{"compound": "Ta4VN5", "space_group": "P-6m2", "method": "DFT (PBE)", "DOS near E_F (about ±0.2 eV) [states/eV per atom]": 0.065}
{"compound": "InGaAlAs3", "space_group": "P3m1", "system": "-0.75% uniaxial strain along [11-20]", "method": "PBE+D3(BJ)", "remark": "doubtful: the gap is so narrow that the bands may be crossed or inverted", "calculated band gap [eV]": 0.11}
{"compound": "SnGeO4", "space_group": "Cmmm", "method": "PET-OMat-S (machine-learned potential)", "remark": "without LO-TO splitting", "highest phonon wavenumber at q = 0 (without LO–TO splitting) [1/cm]": 739}
{"compound": "rhombohedral Sb", "space_group": "R-3m", "system": "-1% biaxial strain parallel to (0001)", "method": "DFT (PBE)", "atomic volume [Å3/atom]": 32.2, "experiment": "unstrained Sb (R-3m): volume 29.96 Å³/atom (4 K, diffraction)"}
{"compound": "hexagonal La2O2S", "space_group": "P-3m1", "system": "-1.2% uniaxial strain along [0001]", "method": "r2SCAN meta-GGA", "calculated band gap [eV]": 3.46}
{"compound": "BaCdAsF", "space_group": "P4/nmm", "method": "vdW-DF-cx", "atomic volume [Å3/atom]": 22.9}
{"compound": "Hf3ZrSe8", "space_group": "C2/m", "system": "-0.8% biaxial strain in the (100) plane", "method": "PBE+D3(BJ)", "strain energy per atom [meV per atom]": 1.445, "direction-averaged in-plane stress σ_ip (positive for tension) [GPa]": -1.153}
{"compound": "TiSn3Se8", "space_group": "P-3m1", "method": "DFT-LDA", "remark": "doubtful: it includes the strain energy of another functional's geometry", "E_form [eV atom⁻¹]": -0.51}